Computed values

Formula	Symmetry	System	Method	Remark	Result	experiment
ordered In0.25Ga0.75As0.25Sb0.75	Cm, monoclinic	at 6 gigapascals	HSE	-	V/N 21.4 Å³/atom	-
InTaO4	C2/m	on the lattice of InVO4	GGA-PBEsol	-	calculated band-gap energy 3.60 eV	-
La3CoSn	Pm-3m, cubic	-	r²SCAN+rVV10	doubtful: it includes the strain energy of another functional's geometry	formation energy -0.48 eV/atom	-
ordered Ag2Sn0.5Ge0.5	P1, triclinic	-	HSEsol	-	calculated band-gap energy 0.00 eV	-
tetragonal SrHfO3	I4/mcm, tetragonal	(110)-plane biaxial strain: +1.5%	mTASK	-	calculated band-gap energy 5.61 eV	unstrained SrHfO3 (cubic perovskite, Pm-3m): band gap 6.1 eV
CdGeI4	P2/m, monoclinic	-	vdW-DF3-opt2	-	calculated band-gap energy 1.43 eV	-
ordered GaI1.5Br0.5	C2, monoclinic	-	rVV10	-	hole effective mass mh* harmonically averaged over directions 0.740 m_e; Hill-averaged shear modulus GH 6.31 GPa; Young's modulus (Voigt–Reuss–Hill average) 16.36 GPa; maximum zone-centre vibrational frequency of the computational cell 267.7 cm⁻¹; enthalpy of mixing ΔH_mix from the C2/m end members GaI2 and GaBr2 8.301 meV atom⁻¹; Poisson's ratio (Voigt–Reuss–Hill average) 0.296	-
RbCO3	R-3c, rhombohedral	-	r²SCAN+SOC	-	V/N 20.2 Å³/atom	RbCO3 (P21/c): volume 15.37 Å³/atom (diffraction)
ScTlSSe	P-6m2, hexagonal	-	r²SCAN+rVV10	doubtful	CBM effective mass 0.46 m_e	-
Ba3STe2	I4/mmm, tetragonal	-	r²SCAN	without LO-TO splitting	ω_max(Γ) 182 cm⁻¹	-
alpha-PbO2-type SnO2	-	[010], [100] shear strain component = +1.8%	GGA-PBEsol	-	strain energy Es 1.383 meV atom⁻¹; σ_shear 2.063 GPa	-
Ni2AuIn2	P3m1, trigonal	-	PET-OMat-S (machine-learned potential)	-	formation energy -0.15 eV/atom	-
Tl2ZrCl4IBr	Cm	+1.5% biaxial strain in the (001) plane	PET-OMat-S (machine-learned potential)	-	strain energy Es 0.540 meV atom⁻¹; average in-plane stress (tensile positive) 0.150 GPa	-
ordered Hf0.5Zr1.5Cu	P4mm, tetragonal	-	GGA-PBEsol	-	V/N 18.5 Å³/atom	-
ordered ScSe0.5S0.5	R-3m, rhombohedral	-	HISS	without LO-TO splitting	ω_max(Γ) 362 cm⁻¹	-
Zn4Se3SF4	P1, triclinic	-	PET-MAD-S 1.6+D3(BJ) (machine-learned potential)	-	B0 19 GPa	-